orthorhombic Mn3B4 [Immm]
functional: r2SCAN0
formation energy: -0.08 eV atom⁻¹
observed: formation enthalpy -236.4 kJ/mol (orthorhombic, 298 K)

rhombohedral dicalcium nitride (Ca2N) [R-3m]
functional: BEEF-vdW
formation energy: -0.76 eV atom⁻¹

rhombohedral OsCa3LiO6 [R-3c]
functional: DFT-r2SCAN
formation energy: -2.53 eV atom⁻¹

YCo3B2 [P6/mmm]
functional: RPBE
formation energy: -0.45 eV atom⁻¹

cubic Sn3Ce [Pm-3m]
functional: DFT-HSE06
formation energy: -0.59 eV atom⁻¹
observed: formation enthalpy -234 kJ/mol (give or take 0.021, by direct calorimetry)

half-Heusler SnPtHf
functional: PET-MAD (a learned potential that was trained on r2SCAN), at its own relaxed structure and not DFT's
formation energy: -1.08 eV atom⁻¹

monoclinic GdK3F6 [P21/c]
functional: RPBE
formation energy: -3.23 eV atom⁻¹

B1 lutetium nitride
functional: LAK
formation energy: -1.90 eV atom⁻¹
observed: formation enthalpy -72.2 kcal/mol, or -1.57 eV/atom (NaCl type)

tetragonal cesium superoxide [I4/mmm]
functional: revTPSS
formation energy: -0.86 eV atom⁻¹
observed: formation enthalpy -137.64 kcal/mol for Cs2O4, or -0.99478 eV/atom

monoclinic hydrogen trititanate (Ti3O5(OH)2) [C2/m]
functional: r2SCAN+D3
formation energy: -2.68 eV atom⁻¹

Ag2WO4 [Pnn2]
functional: DFT-r2SCAN
formation energy: -1.38 eV atom⁻¹
observed: Ag2WO4 (phase not stated): formation enthalpy -221.2 kcal/mol (298 K)

spinel Rh2CuS4 [Fd-3m]
functional: OFR2
formation energy: -0.53 eV atom⁻¹

gamma-CsPbI3 [Pnma]
functional: MS2
formation energy: -1.04 eV atom⁻¹
observed: formation enthalpy -538.9 kJ/mol (solution calorimetry in DMSO)

1T-titanium disulfide [P-3m1]
functional: HSE06+D3
formation energy: -1.47 eV atom⁻¹
observed: formation enthalpy -1.41 eV/atom (α, 298 K)

forsterite (magnesium orthosilicate) [Pnma]
functional: revPBE
formation energy: -2.66 eV atom⁻¹
observed: formation enthalpy -520.53 kcal/mol, or -3.2246 eV/atom (298 K)

rock-salt chromium nitride [Fm-3m]
functional: BEEF-vdW, with its ensemble's spread
formation energy: -0.46 eV atom⁻¹
observed: formation enthalpy -29.8 kcal/mol, or -0.646 eV/atom (298 K)